First-principles data

[DFT-r2SCAN] CaNi5Si3 (#8): volume = 14.2 Å³ per atom
[DFT-r2SCAN] Cs2KOsO6 (#63): density = 5.25 g/cm³, energy above competing phases = 31 meV/atom, cohesive energy = 4.18 eV/atom
[r2SCAN+U+rVV10] Sr2CrRuO6 (#148): net magnetic moment = 0.00 μB per atom
[DD-r2SCANH with spin-orbit coupling] CuScS2 (P3m1): computed band gap = 1.77 eV [experimental value: band gap 2.05 eV (powder, diffuse reflection spectroscopy)]